We ran r2SCAN on Al2Y6O (Fm-3m, No. 225) and found that its density of states within about 0.2 eV of the Fermi level is 0.862 states/eV per atom.
We ran HSE12s on a (010) slab of double perovskite TiZnLa2O6 (film thickness 5.6 Å) and found that its ionization energy is 6.32 eV.
When Ru2Si (Pnma) is calculated with r2SCAN, the lattice constant a is 5.263 Å, the lattice constant b is 4.004 Å, the lattice constant c is 7.395 Å, the density is 9.814 g/cm³, the mean distance to the nearest neighbour is 2.442 Å and the shortest distance between two atoms is 2.439 Å. Experiment gives Ru2Si (Pnma) a density of 9.75 g/cm³ (orthorhombic).
When the (010) surface of Cu2CdGeS3Te (Cm) (7.9 Å film) is calculated with HISS+SOC, the theoretical smallest direct gap is 2.817 eV.
We ran rMS-RPBEl on InMgLi2 (Fm-3m, No. 225) and found that its density of states within about 0.2 eV of the Fermi level is 0.301 states/eV per atom and its mean Fermi velocity is 10.11 10⁵ m/s.
We ran r²SCAN+SOC on a (101) slab of Zr4HfC4 (I4/m, No. 87) (film thickness 11.8 Å) and found that its theoretical band gap is 0.00 eV.
When V_Se (q = 0) (7-fold site) in Pb2SrCs2Se4 (C2/m, No. 12) (27-atom supercell, referenced to the pure elements) is calculated with MACE-MPA-0 (machine-learned potential), the formation energy is 2.09 eV.
We ran r²SCAN+rVV10 on a (100) slab of Sc3SiSe (P2_1/m, No. 11) (film thickness 14.9 Å) (remark: doubtful: it includes the strain energy of another functional's geometry) and found that its surface energy is 1.01 J/m2.
When Mg4Rh2PtAu (R-3m) is calculated with r2SCAN, the lattice constant a is 4.425 Å, the lattice constant c is 21.68 Å, the density is 9.421 g/cm³, the mean distance to the nearest neighbour is 2.683 Å and the shortest distance between two atoms is 2.664 Å.
We ran N12 on VKF2Cl2 (P4/mmm, No. 123) and found that its net magnetic moment is 0.33 μB/atom.
When a (010) slab of Rh2Ta (Cmcm, No. 63) (film thickness 11.9 Å) is calculated with vdW-DF2, the work function is 4.97 eV.
We ran r2SCAN on a (110) slab of PdPtCo2 (P4/mmm, No. 123) (film thickness 7.5 Å) and found that its density of states within about 0.2 eV of the Fermi level is 0.871 states/eV per atom, its spin polarisation near the Fermi level is -63.41 % and its largest spin moment on one atom is 2.252 μB.
We ran r²SCAN+rVV10 on a (110) slab of NiSbTe (P2_13, No. 198) (film thickness 8.9 Å) and found that its work function is 4.60 eV.
When a (001) slab of ZnAs2 (P2_1/c, No. 14) (film thickness 3.9 Å) is calculated with HSE12, the theoretical smallest direct gap is 1.312 eV. When bulk ZnAs2 (P21/c) is measured, the band gap is 0.98 eV (300 K, exciton line in transmission plus binding energy).
When Se_S (site 4 of 5) in Mo2Sn2S7Te (Cm, No. 8) (substitution level 1/28) is calculated with HSE03, the density of states within about 0.4 eV of the Fermi level is 0.280 states/eV per atom.
We ran HSE06 on Mg_Al (site 1 of 4) in Al7P6As (Imm2, No. 44) (substitution level 1/14) and found that its theoretical gap between filled and empty levels is 0.000 eV.
When a sheet of InGaSTe is calculated with r2SCAN (remark: doubtful), the electron affinity is 4.85 eV.
We ran r2SCAN on As_Sn (5-fold site) in Sn2AuNiLa (Cmme, No. 67) (substitution level 1/12) and found that its substitution energy is -0.29 eV.
We ran HSE06 on V_O (q = 0) (next to 1 Nb and 1 Sc) in Nb2ScBa3O9 (P-3m1, No. 164) (30-atom supercell, referenced to the pure elements) (remark: doubtful: it includes the strain energy of another functional's geometry) and found that its formation energy is 6.56 eV.
When a (11-20) slab of CrKO2 (P6_3/mmc, No. 194) (film thickness 7.6 Å) is calculated with HSEsol (remark: not the ground state), the theoretical band gap is 2.01 eV.
We ran EV93 on Ni3Ti-type Pd3Ti (remark: doubtful: the average over energy may be far from the value at the Fermi level itself, and can even change the other way) and found that its density of states within about 0.4 eV of the Fermi level is 0.504 states/eV per atom.
We ran HSE06 on v_Cd (q = 0) in a sheet of CdVI4 (36-atom supercell, referenced to the pure elements) (remark: doubtful: it includes the strain energy of another functional's geometry) and found that its formation energy is 2.80 eV.
When a (101)-oriented slab of PdPt2Fe3 (t_film ≈ 10 Å, surface ∥ parent {301}_tet, Mn replacing the outermost Pt) is calculated with HSE06, the net magnetic moment is 2.14 μB/atom.
We ran HSE03 on Ga2FeY8 (C2/m, No. 12) and found that its density of states within about 0.4 eV of the Fermi level is 0.724 states/eV per atom.
When Sr_Ca (14-fold site) in In2Au3PdCa2 (P3m1, No. 156) (substitution level 1/8) is calculated with r2SCAN, the substitution energy is 0.29 eV.
When BaAu2ZnIn (I-4m2) is calculated with r2SCAN, the theoretical band gap is 0.00 eV.
We ran PBEsol on Li3HTeO4 (P21/m) and found that its theoretical widest gap near the Fermi level is 3.559 eV and its theoretical gap between filled and empty levels is 3.559 eV.
When Nb6CuP2 (P-62m) is calculated with PBEsol, the volume is 15.6 Å³/atom.
When a (100) slab of CrNb2TaN2 (P4/nmm, No. 129) (film thickness 4.6 Å) is calculated with PBEsol+DMFT, the largest lasting moment of a d shell in the paramagnet is 0.318 μB, the largest instantaneous moment of a d shell is 2.008 μB and the mass enhancement of the quasiparticles is 1.159.
When V_Ir (q = 0) (8-fold site) in Sn2Ir2Mg (Pmmn, No. 59) (supercell size: 30 atoms) is calculated with PBEsol, the density of states within about 0.4 eV of the Fermi level is 0.384 states/eV per atom.
When AuCu (I41/amd) is calculated with r2SCAN, the volume is 14.6 Å³/atom. Experimentally, AuCu (P4/mmm) has a volume of 14.39 Å³/atom (diffraction).
We ran rMS-RPBEl on Mo3V4Ti (P4/mmm, No. 123) and found that its density of states within about 0.4 eV of the Fermi level is 1.241 states/eV per atom.